DFT-PBEsol predicts that monoclinic LaScY2O6 in Cm has an effective mass of electrons of 1.03 m_e.
GLLB-SC predicts that rhombohedral Ba2HF3 in R3m has an effective mass of electrons of 1.42 m_e.
DFT-r2SCAN gives monoclinic ordered In0.2Ga0.6Al0.2P0.8As0.2 in Cm (remark: doubtful) an effective mass of electrons of 0.32 m_e.
LDA (VWN) gives an atomically thin sheet of r-BN (5-layer slab) an effective mass of electrons of 0.49 m_e.
DFT-PBEsol gives rhombohedral Rb2LiInCl6 in R-3m an effective mass of electrons of 0.68 m_e.
PBE+D3 gives a sheet of GaTeCl in Pnnm (2 layers) an effective mass of electrons of 0.31 m_e.
PBEsol+D3 gives monoclinic Li3Al2GaS6 in C2 an effective mass of electrons of 0.23 m_e.
RPBE predicts that an atomically thin sheet of trigonal MoSeTe in P-3m1 (1-layer slab) (remark: doubtful) has an effective mass of electrons of 0.68 m_e.
DFT-PBE predicts that rhombohedral GeSb2SeTe3 in R3m (remark: doubtful: the gap is so narrow that the bands may be inverted) has an effective mass of electrons of 0.12 m_e.
DFT-r2SCAN gives Ag4BrCl3 in P-43m an effective mass of electrons of 0.30 m_e.
DFT-PBE gives rhombohedral ordered CdSn0.5Si0.5O3 in R3 an effective mass of electrons of 0.19 m_e.
DFT (LDA) predicts that monoclinic Al12SbP3As8 in Cm (remark: doubtful) has an effective mass of electrons of 0.35 m_e.
GFN1-xTB (tight binding) gives AlGaB10N10As2 in P1 an effective mass of electrons of 0.87 m_e.
DFT-PBEsol predicts that cubic Li3AgF4 in Im-3m has an effective mass of electrons of 0.53 m_e.
DFT-PBEsol predicts that Y2ScAl5N8 in P1 has an effective mass of electrons of 0.39 m_e.
GLLB-SC predicts that monoclinic Cd2Hg2MgZnTe6 in C2 has an effective mass of electrons of 0.07 m_e.
rSCAN gives CsK3F4 in Pm-3m an effective mass of electrons of 0.52 m_e.
Experimentally, SrTiO3 (I4/mcm) has an electron mass of 1.5 m_e (single crystal, quantum oscillations). DFT-PBE predicts that antiferrodistortive SrTiO3 has an effective mass of electrons of 0.62 m_e.
DFT-r2SCAN predicts that a sheet of PbZnO2 in P4mm (1 layer) has an effective mass of electrons of 0.45 m_e.
DFT-PBEsol gives triclinic ScInGeSiO7 in P1 an effective mass of electrons of 0.43 m_e.
SCAN predicts that orthorhombic AlBN2 in Pmc2_1 has an effective mass of electrons of 0.68 m_e.
revPBE predicts that tetragonal ordered MgSn0.5Si0.5N2 in I-4 has an effective mass of electrons of 0.27 m_e.
Experiment gives Sb2Se3 (Pnma) an electron mass of 2.2 m_e. r2SCAN+D3(BJ) predicts that Sb2Se3 in Pnma (remark: doubtful) has an effective mass of electrons of 0.55 m_e.
DFT-PBEsol predicts that In2Al2GaAs5 in C2 has an effective mass of electrons of 0.05 m_e.